Simulation summary

[GLLB-SC] PbSb2O6 (P-31m), at 6 GPa: calculated E_gap = 3.16 eV; vs experiment: PbSb2O6 (P-31m): optical gap 3.54 eV (taking the edge as indirect, at an unstated temperature, by diffuse reflectance, on a powder)